Task: estimate the DFT (LDA) result for YCuO3 [R-3c].
Answer: 589 nm reflectivity 36.41 %, refractive index n (λ = 589 nm) 1.894, absorption index k at 589 nm 1.881, refractive index n (λ = 193 nm) 2.610 and absorption index k at 193 nm 1.125

Task: estimate the r2SCAN+D3(BJ) result for Ti3PtS8 [P-3m1].
Answer: ρ 4.306 g/cm³, mean nearest-neighbour distance 2.411 Å, cell parameter a 3.444 Å, lattice parameter c 22.35 Å and avg. NN distance at the Ti site (6 neighbors) 2.426 Å

Q: What does EAM (force field) give for Ni8PdAu3 [P-6m2]?
A: The Hill-averaged shear modulus G_H is 20.54 GPa, the Young's modulus (Voigt–Reuss–Hill average) is 58.67 GPa, the elastic constant C11 is 195.7 GPa, the elastic constant C12 is 161.7 GPa, the elastic constant C13 is 59.17 GPa and the elastic constant C33 is 277.8 GPa.

Task: estimate the WC result for F6TiZn [Fm-3m] (remark: doubtful).
Answer: electron effective mass 6.70 m_0

Q: What does MACE-MPA-0 (machine-learned potential) give for VNb3Mo3Al [R3]?
A: The Hill-averaged shear modulus G_H is 68.84 GPa, the Young's modulus (Voigt–Reuss–Hill average) is 183.9 GPa, the elastic constant C11 is 273.6 GPa, the elastic constant C12 is 138.8 GPa, the elastic constant C13 is 152.3 GPa and the elastic constant C33 is 247.1 GPa.

Task: estimate the PBEsol+DMFT result for CoCuNi [I4mm].
Answer: calculated band gap 0.00 eV

Q: What does DFT-r2SCAN give for wurtzite CdTe [P63mc] (+1.6% biaxial strain in the (10-10) plane, other dimensions held)?
A: The electron effective mass is 0.09 m_0.
In experiments on unstrained CdTe (phase not stated), the electron mass is 0.096 m_e (at Γ).

Task: estimate the DFT-PBEsol result for ilmenite-type GeMgO3 (ε_[0001] = +0.5%, uniaxial).
Answer: harmonic mean of the directional hole effective masses 1.887 m_0, elastic strain energy 0.143 meV per atom and σ_uniaxial (tensile > 0) 1.309 GPa

Q: What does DFT-HSE06 give for Ag4Sc5Si [P4/mmm]?
A: The formation energy from the elements is -0.35 eV/atom.

Q: What does PBEsol+SOC give for Ir7Ni [Fm-3m]?
A: The net magnetic moment μ is 0.21 Bohr magnetons per atom.

Task: estimate the PET-OMat-S (machine-learned potential) result for HgMg5Se4Te2 [P3m1].
Answer: Hill-averaged shear modulus G_H 13.13 GPa, Young's modulus (Voigt–Reuss–Hill average) 35.48 GPa, elastic constant C11 58.59 GPa, elastic constant C12 32.81 GPa, elastic constant C13 27.96 GPa and elastic constant C33 61.95 GPa

Q: What does DFT-r2SCAN give for Cd4Mg3S2Se5 [R3m] (biaxial ε_∥ = -1.2%, (11-20) plane)?
A: The V/N is 20.8 Å^3/atom.

Q: What does PET-OMAD-S (machine-learned potential) give for Co2Fe3Mn6Ni [Cm] (biaxial ε_∥ = +0.5%, (001) plane)?
A: The elastic strain energy is 0.767 meV per atom and the mean biaxial stress (tension positive) is 2.421 GPa.

Q: What does PET-MAD-S 1.6+D3(BJ) (machine-learned potential) give for ordered RbNaLiSb0.5P0.5 [Pm]?
A: The minimum optical phonon frequency ω_min at the Γ point (imaginary modes negative) is 52.57 1/cm.

Task: estimate the DFT-r2SCAN result for CN5Ti3W3 [P3m1].
Answer: mean density of states in a window of roughly ±0.4 eV centred on E_F 0.426 states/eV per atom

Task: estimate the AM05 result for S3Zr2 [C2/m] (under uniaxial strain of -2.25% in the [100] direction, other dimensions fixed).
Answer: mean density of states in a window of roughly ±0.2 eV centred on E_F 0.464 states/eV per atom

Q: What does DFT-HSE06 give for Hg3ZnS4 [Amm2] (Imm2 order)?
A: The formation energy from the elements is -0.38 eV/atom.

Task: estimate the mBEEF result for BiSc [Pm-3m].
Answer: V/N 25.2 Å^3/atom

Task: estimate the DFT-r2SCAN result for Al2AsIn3N2P2 [Pm] (ε_[001] = +1%, uniaxial).
Answer: elastic strain energy 0.848 meV per atom and σ_uniaxial (tensile > 0) 1.470 GPa

Q: What does PET-OMat-S (machine-learned potential) give for Cu3Ir2Pt2 [C2/m] (remark: without LO-TO splitting)?
A: The highest Γ-point phonon frequency is 226 1/cm.

Q: What does DFT-PBEsol give for CoNb3 [P4/mmm]?
A: The net magnetic moment μ is 0.23 Bohr magnetons per atom.

Task: estimate the DFT-HSE06 result for Cl6In2KY [R3] (R3 ordering, 40% unlike pairs) (remark: doubtful: it relaxed to a cell whose proportions differ from the given one's by over 8%).
Answer: energy relative to the R3 ordering with 100% unlike pairs 5.422 meV per atom

Q: What does DFT-r2SCAN give for FeInY [C2/m]?
A: The ρ is 6.591 g/cm³, the mean nearest-neighbour distance is 2.648 Å, the cell parameter a is 13.16 Å, the lattice parameter b is 3.812 Å, the lattice parameter c is 5.320 Å and the angle β between the conventional lattice vectors a and c is 101.5 °.

Task: estimate the DFT (LDA) result for TeY [P-6m2].
Answer: V/N 27.4 Å^3/atom
In the lab, TeY (Fm-3m) shows a volume of 28.30 Å³/atom (diffraction).

Q: What does PET-MAD-S 1.6 (machine-learned potential) give for AgCdMgSc3 [I4/mmm] (biaxial ε_∥ = -1%, (110) plane)?
A: The V/N is 21.3 Å^3/atom.

Task: estimate the DFT-r2SCAN result for TiO2-II [Pbcn].
Answer: B_0 231 GPa
As measured, it has a bulk modulus of 206 GPa (quasi-hydrostatic compression in a laser-heated diamond anvil cell).

Q: What does DFT-PBEsol give for KCNS [Pbcm] (+1% uniaxial strain along [100]) (remark: doubtful)?
A: The harmonic mean of the directional hole effective masses is 1.445 m_0.

Q: What does DFT (LDA) give for Co3Pt2Fe3 [R-3m]?
A: The mean density of states in a window of roughly ±0.2 eV centred on E_F is 1.326 states/eV per atom, the spin polarization near the Fermi level is -74.81 % and the maximum spin magnetic moment on a single atom is 2.764 Bohr magnetons.

Q: What does DFT (LDA) give for CCr2La2Si2 [I4/mmm] (external pressure of 6 GPa)?
A: The V/N is 16.0 Å^3/atom.

Q: What does PET-MAD-S 1.6 (machine-learned potential) give for SeO3 [R-3c]?
A: The B_0 is 148 GPa.

Task: estimate the OFR2 result for HfMn2S8Zr2 [C2/m].
Answer: net magnetic moment μ 0.76 Bohr magnetons per atom

Q: What does PET-OMat-S+D3(BJ) (machine-learned potential) give for ordered In0.5Ga0.5P0.5Sb0.5 [P2221] (biaxial ε_∥ = +1%, (001) plane)?
A: The elastic strain energy is 1.342 meV per atom and the mean biaxial stress (tension positive) is 0.759 GPa.